1. wurtzite ZnO (P63mc), (10-10) surface, 11.2 Å film: RPBE+D3 electron affinity 4.61 eV [lab value: electron affinity = 4.6 eV ((10-10) face)]
2. ScInGe2O7 (C2): r2SCAN formation energy -2.30 eV/atom